Calculated properties

| Formula | Space group | Case | expt. | Functional | Remark | Result |
|---|---|---|---|---|---|---|
| orthorhombic Al₂MnWO₈ | Cmmm | neutral Mn antisite on the Al site (Mn_Al), supercell of 48 atoms | - | DFT-HSE06 | doubtful | calculated widest gap near the Fermi level 1.171 eV |
| MgHfN$_{2}$ | I4$_{1}$/amd, tetragonal | - | - | DFT-HSE06 | - | calculated widest gap near the Fermi level 1.804 eV; calculated gap between filled and empty levels 1.804 eV |
| RbLiZnO2 | I-4m2 | - | - | RS-DDH | - | calculated widest gap near the Fermi level 5.126 eV; calculated gap between filled and empty levels 5.126 eV |
| beta-BiNbO$_{4}$ | - | platinum substitutional on bismuth (7-fold site), 12.5% Pt substitution | undoped BiNbO4 (P-1): band gap = 3.36 eV (powder, diffuse reflectance) | DFT (LDA) | - | calculated widest gap near the Fermi level 2.145 eV; calculated gap between filled and empty levels 0.066 eV |